DFT results

We ran PET-OMat-S (machine-learned potential) on platinum iridium germanide (PtIrGe) (F-43m) (remark: without LO-TO splitting) and found that its highest Γ-point phonon frequency is 234 1/cm.
We ran GGA-PBEsol on Ga2AlPAs2 (Imm2) (remark: without LO-TO splitting) and found that its highest Γ-point phonon frequency is 417 1/cm.
When Ca2ZrTiO6 (P4/mmm) is calculated with r²SCAN (remark: without LO-TO splitting), the highest Γ-point phonon frequency is 830 1/cm.
We ran r²SCAN on MgIn3 intermetallic (Pm-3m) (remark: without LO-TO splitting) and found that its highest Γ-point phonon frequency is 162 1/cm.
We ran LDA on ordered Hg0.5Zn0.5S (P3m1) (remark: without LO-TO splitting) and found that its highest Γ-point phonon frequency is 346 1/cm.
We ran PET-OMat-S (machine-learned potential) on Ni3Cu3Al2 (R-3m) (remark: without LO-TO splitting) and found that its highest Γ-point phonon frequency is 314 1/cm.
We ran EAM (force field) on ordered W0.5Mo0.5 (Cmme) (remark: without LO-TO splitting) and found that its highest Γ-point phonon frequency is 271 1/cm.
Experimentally, GaSb (F-43m) has a highest zone-centre phonon of 226 cm⁻¹ (by Raman scattering, on a bulk sample). We ran MACE-MPA-0 (machine-learned potential) on GaSb-I (under uniaxial strain of +2% in the [111] direction) (remark: without LO-TO splitting) and found that its highest Γ-point phonon frequency is 197 1/cm.
When L12 Co3Nb ((001)-plane biaxial strain: -3%, cell clamped out of plane) is calculated with PET-OMAD-S (machine-learned potential) (remark: without LO-TO splitting), the highest Γ-point phonon frequency is 294 1/cm.
When Ga6P4SbAs (Cm) (at the lattice parameters of In6P4SbAs) is calculated with GFN1-xTB (tight binding) (remark: without LO-TO splitting), the highest Γ-point phonon frequency is 248 1/cm.
In the lab, Si0.5Ge0.5 (diamond-type random alloy, Fd-3m) shows a highest zone-centre phonon of 490 cm⁻¹ (film, 300 K, Raman scattering). When wurtzite SiGe (P63mc) is calculated with vdW-DF-cx (remark: without LO-TO splitting), the highest Γ-point phonon frequency is 403 1/cm.
When fluorite-type CoSi2 (Fm-3m) (under uniaxial strain of -1.2% in the [111] direction) is calculated with GFN1-xTB (tight binding) (remark: without LO-TO splitting), the highest Γ-point phonon frequency is 343 1/cm.